First-principles data

DFT (LDA) run on In2Ge2O7 (space group Fd-3m), +1% biaxial strain in the (001) plane (remark: doubtful) finished: orientationally averaged effective hole mass (harmonic average) = 1.714 mₑ
PET-OMAD-S (machine-learned potential) run on tetragonal ordered Mg₀.₂₅Zn₀.₇₅O (space group I4̄2m, No. 121), biaxial ε∥ = +1.5%, (001) plane finished: V/N = 11.9 Å^3/atom
DFT (PBEsol) run on orthorhombic GeTeO₄ (space group Cmmm, No. 65), at 20 GPa finished: volume strain εV = -8.169 %
PBE+U run on monoclinic CoGd₂Si₂ (space group C2/m, No. 12) finished: lattice parameter a = 10.70 Å, lattice parameter b = 4.148 Å, unit cell dimension c = 10.09 Å, lattice parameter β (conventional cell) = 119.5 ° [measured: a = 10.561, b = 4.162, c = 10.077 Å (on the paper's own axes)]
AM05 run on tetragonal ordered Ba₀.₅Ca₀.₅NbO₃ (space group P4/mmm, No. 123), uniaxial [100] strain of +2.25%, laterally clamped finished: DOS near EF (about ±0.2 eV) = 0.245 states/eV per atom
DFT (PBE) run on rutile-type WO₂, at 2.5 GPa finished: DOS near EF (about ±0.2 eV) = 0.255 states/eV per atom
HSE06@PBE run on ringwoodite (Mg₂SiO₄), -2.4% [110] uniaxial strain finished: calculated electronic band gap = 6.92 eV [measured: unstrained Mg2SiO4 (forsterite, Pnma): band gap 8.8 eV (298 K, approximate value)]
DFT (r2SCAN) run on tetragonal AgO (space group P4₂/mmc, No. 131), biaxial ε∥ = +0.8%, (001) plane finished: DOS near EF (about ±0.2 eV) = 0.427 states/eV per atom, average electron speed at the Fermi level = 3.646 10⁵ m/s, energy difference ΔE with respect to the unstrained lattice = 0.484 meV atom⁻¹, average in-plane stress (σxx + σyy)/2 (tensile > 0) = 0.885 GPa
PBE0 run on trigonal ordered Mg₀.₅Zn₀.₅O (space group P3m1, No. 156), +3% [112̄0] uniaxial strain finished: calculated lowest direct bandgap = 4.146 eV [measured: Mg0.5Zn0.5O (alloy, P63mc): band gap 4.5 eV (film)]
r2SCAN+rVV10 run on orthorhombic ordered Cd₀.₂₅Zn₀.₇₅S₀.₂₅Te₀.₇₅ (space group Pmm2, No. 25) finished: average electron effective mass = 0.12 mₑ
DFT (r2SCAN) run on tetragonal ordered BaZr₀.₅Ti₀.₅O₃ (space group P4/mmm, No. 123), initial symmetry P4/mmm finished: calculated electronic band gap = 2.23 eV [measured: BaZr0.5Ti0.5O3 (alloy, Pm-3m): band gap 3.3 eV (diffuse reflectance)]
DFT (PBEsol) run on Sr2GaSbO6 (space group P4/mbm) finished: V/N = 12.3 Å^3/atom
HSE06@PBE run on Ga7AlN8 (space group P3m1), -2% biaxial strain in the (0001) plane finished: calculated electronic band gap = 3.48 eV
DFT (PBE) run on D022 Al₃Ti finished: DOS near EF (about ±0.2 eV) = 0.436 states/eV per atom, average electron speed at the Fermi level = 4.610 10⁵ m/s
DFT (PBEsol) run on TiN, -3% [001] uniaxial strain finished: DOS near EF (about ±0.2 eV) = 0.395 states/eV per atom, average electron speed at the Fermi level = 7.402 10⁵ m/s, energy difference ΔE with respect to the unstrained lattice = 17.26 meV atom⁻¹, longitudinal stress in uniaxial tension (+) or compression (−) = -21.38 GPa
DFT (PBE) run on CoNiF4 (space group Cmmm), +2.4% biaxial strain in the (001) plane finished: total magnetic moment per atom = 0.17 Bohr magnetons per atom